{"compound": "Ca₂GeAl", "space_group": "Cmcm, orthorhombic", "method": "PBEsol", "remark": "without LO-TO splitting", "highest zone-center phonon frequency [cm-1]": 335}
{"compound": "Ti2GeN", "space_group": "P63/mmc", "method": "PET-OMat-S (machine-learned potential)", "remark": "without LO-TO splitting", "highest zone-center phonon frequency [cm-1]": 572}
{"compound": "PbCd₄S₃Se₂", "space_group": "C2/m, monoclinic", "method": "PET-OMat-S (machine-learned potential)", "remark": "without LO-TO splitting", "highest zone-center phonon frequency [cm-1]": 219}
{"compound": "Ca₃Tl₃SeS₂Cl₃", "space_group": "Cm, monoclinic", "system": "-2% [100] uniaxial strain", "method": "r2SCAN+rVV10", "remark": "without LO-TO splitting", "highest zone-center phonon frequency [cm-1]": 261}
{"compound": "Sn₃S₅Se", "space_group": "P3m1, trigonal", "system": "constrained to the V₃S₅Se lattice", "method": "rVV10", "remark": "without LO-TO splitting", "highest zone-center phonon frequency [cm-1]": 333}
{"compound": "Cs₂H₂FBr₃", "space_group": "Fmm2, orthorhombic", "system": "constrained to the Cs₂H₂FCl₃ lattice", "method": "PBEsol", "remark": "without LO-TO splitting", "highest zone-center phonon frequency [cm-1]": 2755}
{"compound": "La₆Pb₃O₂", "space_group": "I4/mmm, tetragonal", "method": "MACE-MPA-0 (machine-learned potential)", "remark": "without LO-TO splitting", "highest zone-center phonon frequency [cm-1]": 224}
{"compound": "RbCeS₂", "space_group": "R-3m, rhombohedral", "system": "+1.2% [1-100] uniaxial strain", "method": "MACE-MPA-0 (machine-learned potential)", "remark": "without LO-TO splitting", "highest zone-center phonon frequency [cm-1]": 228}
{"compound": "Cs2SrMg2S4", "space_group": "C2/m", "method": "PBEsol", "remark": "without LO-TO splitting", "highest zone-center phonon frequency [cm-1]": 385}
{"compound": "WAl5", "space_group": "R32", "system": "+3.6% uniaxial strain along [1-100]", "method": "HISS", "remark": "without LO-TO splitting", "highest zone-center phonon frequency [cm-1]": 420}
{"compound": "V₄Ta", "space_group": "R-3m, rhombohedral", "method": "PET-MAD-S 1.6 (machine-learned potential)", "remark": "without LO-TO splitting", "highest zone-center phonon frequency [cm-1]": 230}
{"compound": "PbMgZn₂Se₂Te₂", "space_group": "Cm, monoclinic", "system": "constrained to the PbZn₂CdSe₂Te₂ lattice", "method": "r2SCAN", "remark": "doubtful: this method may have relaxed the cell to another structure than the given one; without LO-TO splitting", "highest zone-center phonon frequency [cm-1]": 296}
{"compound": "BiSbTe₅", "space_group": "Cm, monoclinic", "system": "-2% [010] uniaxial strain", "method": "rVV10", "remark": "without LO-TO splitting", "highest zone-center phonon frequency [cm-1]": 161}
{"compound": "YCoAl₅", "space_group": "P4/mmm, tetragonal", "method": "r2SCAN", "remark": "without LO-TO splitting", "highest zone-center phonon frequency [cm-1]": 397}
{"compound": "TiS", "space_group": "P-6m2", "method": "GFN1-xTB (tight binding)", "remark": "without LO-TO splitting", "highest zone-center phonon frequency [cm-1]": 288}
{"compound": "Mg₃Cu₂In", "space_group": "P4/mmm, tetragonal", "system": "+1.5% (001) biaxial strain, out-of-plane dimension fixed", "method": "PET-MAD-S 1.6 (machine-learned potential)", "remark": "without LO-TO splitting", "highest zone-center phonon frequency [cm-1]": 274}
{"compound": "ZrV₅", "space_group": "Cmmm, orthorhombic", "method": "PET-OMat-S (machine-learned potential)", "remark": "without LO-TO splitting", "highest zone-center phonon frequency [cm-1]": 270}
{"compound": "RhPdZnGe", "space_group": "P4mm, tetragonal", "method": "PET-OMat-S (machine-learned potential)", "remark": "without LO-TO splitting", "highest zone-center phonon frequency [cm-1]": 197}
{"compound": "TaNbPt2Pd8", "space_group": "C2/m", "method": "PET-OMat-S (machine-learned potential)", "remark": "without LO-TO splitting", "highest zone-center phonon frequency [cm-1]": 205}
{"compound": "AuSnSb2", "space_group": "Cmmm", "method": "r2SCAN", "remark": "without LO-TO splitting", "highest zone-center phonon frequency [cm-1]": 130}
{"compound": "Cd₂SnPbGe₂P₂As₂", "space_group": "P1, triclinic", "system": "ε_biax = +0.8% in the (100) plane", "method": "PBEsol", "remark": "without LO-TO splitting", "highest zone-center phonon frequency [cm-1]": 317}
{"compound": "TaPt", "space_group": "Cmcm, orthorhombic", "system": "ε_biax = +1.5% in the (010) plane", "method": "PBEsol", "remark": "without LO-TO splitting", "highest zone-center phonon frequency [cm-1]": 184}
{"compound": "BaSbO₃", "space_group": "R3, rhombohedral", "method": "HSE06", "remark": "without LO-TO splitting", "highest zone-center phonon frequency [cm-1]": 694, "experimental value": "BaSbO3 (breathing-distorted cubic perovskite, Fm-3m): highest zone-centre phonon = 672 cm⁻¹ (powder, Raman scattering)"}
{"compound": "Rb₂Li₂GeO₄", "space_group": "C2/m, monoclinic", "method": "MACE-MPA-0 (machine-learned potential)", "remark": "without LO-TO splitting", "highest zone-center phonon frequency [cm-1]": 691}
{"compound": "AuCa", "space_group": "Cmcm, orthorhombic", "method": "LDA", "remark": "without LO-TO splitting", "highest zone-center phonon frequency [cm-1]": 205}
{"compound": "MgCu₂HfTe₄", "space_group": "I-42m, tetragonal", "system": "ε_biax = -2% in the (001) plane", "method": "PBEsol", "remark": "without LO-TO splitting", "highest zone-center phonon frequency [cm-1]": 255}
{"compound": "Pd₃Sn", "space_group": "Pmmn, orthorhombic", "system": "constrained to the Ag₃Sn lattice", "method": "PET-OMAD-S (machine-learned potential)", "remark": "without LO-TO splitting", "highest zone-center phonon frequency [cm-1]": 143}
{"compound": "Cd9Li", "space_group": "P4/mmm", "system": "on the lattice of Ag9Li", "method": "PBEsol", "remark": "without LO-TO splitting", "highest zone-center phonon frequency [cm-1]": 472}
{"compound": "NO₂", "space_group": "P-1, triclinic", "system": "at 2 GPa", "method": "rVV10", "remark": "without LO-TO splitting", "highest zone-center phonon frequency [cm-1]": 1654, "experimental value": "NO2 (Im-3) at ambient pressure: highest zone-centre phonon = 1724 cm⁻¹ (Raman)"}
{"compound": "K₂YBiTe₄", "space_group": "P2/m, monoclinic", "method": "PBEsol", "remark": "without LO-TO splitting", "highest zone-center phonon frequency [cm-1]": 165}
{"compound": "MgGa₂GeN₄", "space_group": "Pmm2, orthorhombic", "method": "HISS", "remark": "without LO-TO splitting", "highest zone-center phonon frequency [cm-1]": 833}
{"compound": "AuIn", "space_group": "C2/m, monoclinic", "method": "PBEsol", "remark": "without LO-TO splitting", "highest zone-center phonon frequency [cm-1]": 138}